Computed values

Formula, Space group, System, Functional, Average volume per atom [Å3/atom], experimental value
Pt2HfAl, "Fm-3m, no. 225", -, r²SCAN, 16.5, -
TiNb2Fe2Ru2Ga, P-4m2, -, PBEsol, 13.8, -
rock-salt YN, -, without spin polarization, r²SCAN, 14.7, YN (Fm-3m): volume = 14.65 Å³/atom (diffraction)
Cu4HfO4, "Immm, no. 71", -, r²SCAN, 13.3, -
MoMnSb2, "Pmc21, no. 26", -, r2SCAN+rVV10, 19.7, -
YBiIrSe5, "Pm, no. 6", -, r2SCAN+rVV10, 25.5, -
Cu2IrO4, "Fd-3m, no. 227", -, r²SCAN, 10.8, -
TaCrC, P4/nmm, no spin, r²SCAN, 11.4, -
InVMo2Se6, "P3m1, no. 156", -, r²SCAN, 22.2, -
Sc2SbTe5, "C2/m, no. 12", -, r2SCAN+rVV10, 31.5, -
Mn4C, "Pm-3m, no. 221", -, r²SCAN, 12.8, -
SrTi3O4, "Cmcm, no. 63", -, r2SCAN+U, 13.5, -
Cu2Hg2SnO5, "P1, no. 1", -, r2SCAN+rVV10, 13.1, -
FePdSbO5, "P-1, no. 2", -, r2SCAN+U+rVV10, 11.3, -
Y3MoN5, "P21/m, no. 11", -, HSE06, 14.8, -
RhMo2Te4, "P-1, no. 2", -, r2SCAN+rVV10, 21.9, -
ZnFeOCl3, "P21/c, no. 14", -, r2SCAN+U+rVV10, 22.4, -
Ca2(C2O4)(O2), C2/m, -, r²SCAN, 12.1, Ca2(C2O4)(O2) (R-3c): volume = 12.20 Å³/atom (diffraction)
alpha-NaFeO2-type SrHfN2, R-3m, -, r2SCAN+rVV10, 14.2, -
La3Fe2Si4, "Amm2, no. 38", -, r²SCAN, 20.9, -
ZrMnAs2, "P-3m1, no. 164", -, r²SCAN, 22.1, -
Sr9Ni3O14, "Pmmm, no. 47", -, r²SCAN, 14.2, -
Ni3Pd4Zn, "P4/mmm, no. 123", -, PBEsol, 12.9, -
PtC, P1, -, r2SCAN+rVV10, 12.2, -